LAK predicts that Pb2Si5C [Cmm2] has an atomic volume of 22 Å³ per atom. DFT-HSE06 predicts that ZnCdSSe [#25] (biaxial ε∥ = -1.2%, (001) plane) has a calculated E_gap of 2.0 eV. Experimentally, Cd0.5Zn0.5S0.5Se0.5 (wurtzite, P63mc) has a band gap of 2.43 eV (film, 300 K, optical transmission). DFT-PBEsol predicts that In4CuNi2 [#139] (remark: doubtful) has a N(E) within ~0.2 eV of EF of 0.380 states/eV per atom. DFT-PBEsol predicts that GaY3O6 [#36] (pressurized to 12 GPa) has an atomic volume of 12 Å³ per atom. SevenNet-0 (machine-learned potential) gives InPd3Pt4 [#139] a single-crystal elastic constant C44 of 65.43 GPa, a Hill-averaged Poisson ratio of 0.387, a polycrystalline longitudinal sound velocity of 4.053 km/s, a transverse wave speed cT in a polycrystalline solid of 1.740 km/s and a Debye temperature (elastic) of 231.7 K. DFT-PBEsol predicts that ZnNiSc2 [#123] has a N(E) within ~0.4 eV of EF of 0.710 states/eV per atom and a maximum zone-centre vibrational frequency of the computational cell of 251.1 1/cm. DFT-HSE06 predicts that V3Ta2NbC6 [P4mm] has a calculated E_gap of 0.0 eV. DFT (LDA) gives hR24-WB3 an atomic volume of 9 Å³ per atom. PET-OMat-S (machine-learned potential) gives Y2IrNi3 [R-3m] a GH of 54.60 GPa, an aggregate Young's modulus Y (VRH) of 144.0 GPa, a single-crystal elastic constant C11 of 206.2 GPa, a single-crystal elastic constant C12 of 97.62 GPa, a single-crystal elastic constant C13 of 91.01 GPa and a single-crystal elastic constant C33 of 222.4 GPa. PBEsol+DMFT gives Pd2SrAs2 [#139] a largest local d moment surviving at long times in the paramagnet of 0.015 μB, a largest instantaneous d-shell magnetic moment of 0.700 μB and an effective mass enhancement of 1.022. DFT-HSE06 gives GaZnTaSi [#119] a softest optical mode frequency at q = 0 (negative if unstable) of 70.30 1/cm. AM05+U+SOC predicts that MnRb2Cl4Br2 [#139] has a magnetic moment of 0.3 Bohr magnetons per atom.